{"formula": "MoGeSi", "sg": "Cmmm, no. 65", "xc": "r2SCAN", "volume [Å³/atom]": 14.2}
{"formula": "full-Heusler VCo2Sn", "xc": "PET-OMat-S (machine-learned potential)", "volume [Å³/atom]": 13.6, "experimental value": "volume = 13.46 Å³/atom (diffraction)"}